We ran r²SCAN+D3(BJ) on Zr3HfSTe7 (space group P3m1, No. 156) and found that its average volume per atom is 29.8 Å³/atom.
When In2GeTe4 (space group I-4m2) is calculated with PET-MAD-S 1.6 (machine-learned potential), the average volume per atom is 30.8 Å³/atom.
We ran HSE06 on the cesium yttrium scandium selenide Cs2YScSe4 (space group P-3m1, No. 164) and found that its average volume per atom is 30.8 Å³/atom.
We ran MACE-MPA-0 (machine-learned potential) on NbTiPt6 intermetallic (space group P4/mmm, No. 123) and found that its average volume per atom is 15.7 Å³/atom.
We ran AM05 on InYCO (space group P63mc, No. 186) and found that its average volume per atom is 15.4 Å³/atom.
We ran vdW-DF-C09 on HgHfN2 (space group P3m1) and found that its average volume per atom is 13.9 Å³/atom.
When Au3AgSn3 intermetallic (space group Cm, No. 8) (+0.5% biaxial strain in the (100) plane) is calculated with PBEsol, the average volume per atom is 21.7 Å³/atom.
We ran HSE06+D3 on carbon dioxide-III (space group Cmce, No. 64) (remark: doubtful: two programs disagree under rVV10) and found that its average volume per atom is 15.2 Å³/atom. In experiments on CO2 (Pa-3), the volume is 14.82 Å³/atom (150 K, diffraction).